First-principles data

Calculations on Na2Li2CaBi2 in R-3m with r2SCAN yield a calculated direct band gap of 0.956 eV.
Calculations on the B<sub>2</sub>NP (110) surface in Pmc2<sub>1</sub> (10.0 Å slab) with HSE12 yield a calculated direct band gap of 2.448 eV.
With HSE06+D3, we obtain for LiYI<sub>4</sub> in P2/m a calculated direct band gap of 3.204 eV.
With PBEsol, we obtain for the (11-20) face of Mg<sub>3</sub>N<sub>2</sub> (trimagnesium dinitride) in R-3c (5.4 Å slab) a calculated direct band gap of 0.246 eV. Experiment gives bulk Mg3N2 (Ia-3) a band gap of 2.8 eV.